Calculated properties

According to LDA, CdPbSe2 (P4mm) (at 2 GPa) has an average DOS within approximately ±0.2 eV of the Fermi level of 0.209 states/eV per atom and a mean Fermi speed of 4.786 10⁵ m/s.
According to PBE+D3, rhombohedral Al₂SSe (No. 160) has an elastic constant C13 of 11.42 GPa, an elastic constant C33 of 40.05 GPa and an elastic constant C44 of 9.21 GPa.
At the PBEsol level, orthorhombic BaO₆SnSrZr (No. 47) (remark: without LO-TO splitting) shows a highest Γ-point phonon frequency of 779 cm-1.
At the PBEsol level, a sheet of indium monosulfide shows a mean distance to the closest neighbouring atom of 2.515 Å, a vertical distance between the top and bottom atoms of 5.154 Å, a length of lattice vector a of 3.838 Å and a mean distance d_avg of the 3 nearest atoms from the S site of 2.515 Å.
At the PBE level, orthorhombic Al₂LaLuO₆ (No. 51) (Pmma-ordered, unlike-pair fraction 67%) shows a mean atomic volume of 10.7 Å³/atom.
According to r2SCAN, orthorhombic HfN₃Zr₂ (No. 71) has an average DOS within approximately ±0.2 eV of the Fermi level of 0.314 states/eV per atom.
According to PBEsol, orthorhombic NiPtSi₂ (No. 26) has a length of lattice vector a of 3.447 Å, a cell length b of 5.783 Å, a lattice constant c of 5.348 Å, a mass per unit volume of 9.655 g/cc, a mean distance to the closest neighbouring atom of 2.318 Å and a shortest Si–X distance (X in the first shell) of 2.296 Å.
According to GFN1-xTB (tight binding), BAs (P63/mmc) (+3% biaxial strain in the (0001) plane) has a mean atomic volume of 18.1 Å³/atom. Experimentally, unstrained BAs (F-43m) has a volume of 13.63 Å³/atom (diffraction).